Calculated properties

Q: What does DFT-PBE give for WZrN2 (R-3m, no. 166)?
A: The atomic volume is 11.1 A^3/atom.

Task: estimate the SevenNet-0 (machine-learned potential) result for Ti2CaBaO6 (Imm2, no. 44) (-1% axial strain in the [100] direction).
Answer: atomic volume 12.8 A^3/atom

Q: What does SevenNet-l3i5 (machine-learned potential) give for VTiSi4 (Amm2, no. 38) ((010) biaxial strain, ε = +2.4%)?
A: The atomic volume is 14.0 A^3/atom.

Q: What does DFT (LDA) give for CoNi2Si6 (I4/mmm)?
A: The atomic volume is 12.5 A^3/atom.

Task: estimate the PET-OMat-S (machine-learned potential) result for GaPd3Ag3Sb (R3m, no. 160).
Answer: atomic volume 17.3 A^3/atom

Task: estimate the RPBE result for Ag2ClI (R-3m).
Answer: atomic volume 27.7 A^3/atom

Task: estimate the PBE+D3(BJ) result for MoSeTe (P-3m1, no. 164).
Answer: atomic volume 21.9 A^3/atom

Task: estimate the DFT-PBE result for CuPtIr (P3m1, no. 156).
Answer: atomic volume 14.2 A^3/atom

Experimentally, CuS (P63/mmc) has a volume of 17.01 Å³/atom (diffraction).
Q: What does revPBE give for cupric sulfide (P4_2/mmc, no. 131)?
A: The atomic volume is 19.1 A^3/atom.

Task: estimate the DFT (r2SCAN) result for Pb5C3Ge2 (P3m1, no. 156) (at 1.5 GPa).
Answer: atomic volume 23.0 A^3/atom

Task: estimate the PET-OMat-S (machine-learned potential) result for InAgBr2 (R3m).
Answer: atomic volume 38.7 A^3/atom

Task: estimate the DFT (r2SCAN) result for Sn2AuSb2 (C222, no. 21) (-0.75% axial strain in the [100] direction).
Answer: atomic volume 26.4 A^3/atom

When Mn (I-43m) is measured, the volume is 12.20 Å³/atom (diffraction).
Q: What does DFT (r2SCAN) give for manganese metal (Im-3m, no. 229)?
A: The atomic volume is 10.9 A^3/atom.

Q: What does MACE-MPA-0 (machine-learned potential) give for Ni3Pd3FeMn (P2/m, no. 10)?
A: The atomic volume is 13.3 A^3/atom.

Task: estimate the PET-OMat-S (machine-learned potential) result for β-Ge3N4 (P63/m).
Answer: atomic volume 12.7 A^3/atom

Task: estimate the SCAN result for Hg7SeSTe5 (Cm, no. 8) ((001) biaxial strain, ε = +1.5%).
Answer: atomic volume 32.6 A^3/atom

Task: estimate the MACE-MPA-0 (machine-learned potential) result for SnSiGe2 (P3m1).
Answer: atomic volume 25.3 A^3/atom

Task: estimate the DFT-PBEsol result for CoPdAgIn (F-43m) (at 4 GPa).
Answer: atomic volume 15.1 A^3/atom

Task: estimate the DFT-PBE result for ZnCaCs2Br6 (Fm-3m, no. 225).
Answer: atomic volume 34.4 A^3/atom

Q: What does SCAN give for Al3PAsSb (P3m1, no. 156)?
A: The atomic volume is 24.0 A^3/atom.

Task: estimate the PBE+D3(BJ) result for Sb2As2Se3Te3 (Pm, no. 6) (+2.4% axial strain in the [100] direction).
Answer: atomic volume 27.6 A^3/atom

Q: What does DFT-PBE give for Ta2HfSi3C6 (P3m1, no. 156)?
A: The atomic volume is 12.7 A^3/atom.

Q: What does PET-OMat-S (machine-learned potential) give for Zn2HgMgS4 (P3m1, no. 156)?
A: The atomic volume is 22.5 A^3/atom.

Experiment gives BiNbO4 (P-1) a volume of 13.55 Å³/atom (diffraction).
Q: What does DFT (r2SCAN) give for bismuth niobate (Cmmm, no. 65)?
A: The atomic volume is 14.1 A^3/atom.

Task: estimate the DFT-PBEsol result for cobalt aluminide (R-3m, no. 166) (ferromagnetic (10-11) sheets with alternating magnetization).
Answer: atomic volume 11.8 A^3/atom

Experimentally, SnAuMgLi (F-43m) has a volume of 16.89 Å³/atom (diffraction).
Task: estimate the optB88-vdW result for SnAuMgLi (F-43m, no. 216).
Answer: atomic volume 19.0 A^3/atom

Task: estimate the MACE-MPA-0 (machine-learned potential) result for CaSc2ZrO6 (R32).
Answer: atomic volume 12.6 A^3/atom

Q: What does rev-vdW-DF2 give for GeSiC2 (P-6m2)?
A: The atomic volume is 15.1 A^3/atom.

Task: estimate the PET-OMat-S (machine-learned potential) result for As2RuFeO6 (R3m, no. 160).
Answer: atomic volume 14.1 A^3/atom

Q: What does DFT-PBEsol give for Ta3HfSi4 (Pmmm, no. 47)?
A: The atomic volume is 15.8 A^3/atom.

Q: What does DFT-PBE give for ZnCd (Fd-3m)?
A: The atomic volume is 18.1 A^3/atom.

Experimentally, MgSiO3 (Pbca) has a volume of 10.43 Å³/atom (diffraction).
Q: What does MACE-MPA-0 (machine-learned potential) give for magnesium metasilicate (C2/m, no. 12)?
A: The atomic volume is 9.4 A^3/atom.